Simulation summary

With EAM (force field), we obtain for hcp copper (+3% [11$\bar{2}$0] uniaxial strain, lateral dimensions fixed) (remark: without LO-TO splitting) a highest Γ-point phonon frequency of 244 1/cm.
With PET-MAD-S 1.6 (machine-learned potential), we obtain for ZnSn (space group I-4m2) (remark: without LO-TO splitting) a highest Γ-point phonon frequency of 156 1/cm.
Calculations on Mg$_2$PdAg (space group P4/mmm) with DFT (PBE) (remark: without LO-TO splitting) yield a highest Γ-point phonon frequency of 270 1/cm.
With optB86b-vdW, we obtain for antifluorite Mg2Sn (space group Fm-3m) (remark: without LO-TO splitting) a highest Γ-point phonon frequency of 214 1/cm. When it is measured, the highest zone-centre phonon is 221 cm⁻¹ (antifluorite, ceramic, 300 K, Raman spectroscopy).
With GFN1-xTB (tight binding), we obtain for an isolated sheet of MoS$_2$ (molybdenum disulphide) (remark: without LO-TO splitting) a highest Γ-point phonon frequency of 410 1/cm.
With PET-MAD-S 1.6 (machine-learned potential), we obtain for CdHgSSe (space group R3m) (-3% equibiaxial strain in (0001), other strain components zero) (remark: without LO-TO splitting) a highest Γ-point phonon frequency of 276 1/cm.
With PET-OMat-S (machine-learned potential), we obtain for WTeO$_6$ (space group P4mm) (remark: doubtful; without LO-TO splitting) a highest Γ-point phonon frequency of 960 1/cm.
Calculations on W$_6$AlSiC$_4$ (space group P$\bar{6}$m2) with PET-MAD-S 1.6 (machine-learned potential) (remark: without LO-TO splitting) yield a highest Γ-point phonon frequency of 672 1/cm.
With MACE-MPA-0 (machine-learned potential), we obtain for ZrSiN2O (space group Cm) (remark: without LO-TO splitting) a highest Γ-point phonon frequency of 814 1/cm.
Calculations on Li$_2$SbVO$_6$ (space group R$\bar{3}$) (lattice fixed to that of Li$_2$SbNbO$_6$) with DFT (PBEsol) (remark: without LO-TO splitting) yield a highest Γ-point phonon frequency of 737 1/cm.
With r2SCAN meta-GGA, we obtain for In2PAs (space group P-4m2) (+4.5% shear strain between [001] and [100]) (remark: without LO-TO splitting) a highest Γ-point phonon frequency of 303 1/cm.
With PET-MAD-S 1.6 (machine-learned potential), we obtain for NaAgO (space group F$\bar{4}$3m) (+2% equibiaxial strain in (001), other strain components zero) (remark: without LO-TO splitting) a highest Γ-point phonon frequency of 233 1/cm.
Calculations on In$_2$YAlN$_4$ (space group I$\bar{4}$2m) with PET-MAD-S 1.6 (machine-learned potential) (remark: without LO-TO splitting) yield a highest Γ-point phonon frequency of 653 1/cm.
Calculations on Mg4Sn3SiN8 (space group P3m1) with PET-OMat-S (machine-learned potential) (remark: without LO-TO splitting) yield a highest Γ-point phonon frequency of 903 1/cm.
With PET-OMat-S (machine-learned potential), we obtain for Ba$_2$HfVO$_6$ (space group P4/mmm) (remark: without LO-TO splitting) a highest Γ-point phonon frequency of 710 1/cm.
With DFT (PBEsol), we obtain for NbBGe$_2$ (space group P3m1) (remark: without LO-TO splitting) a highest Γ-point phonon frequency of 534 1/cm.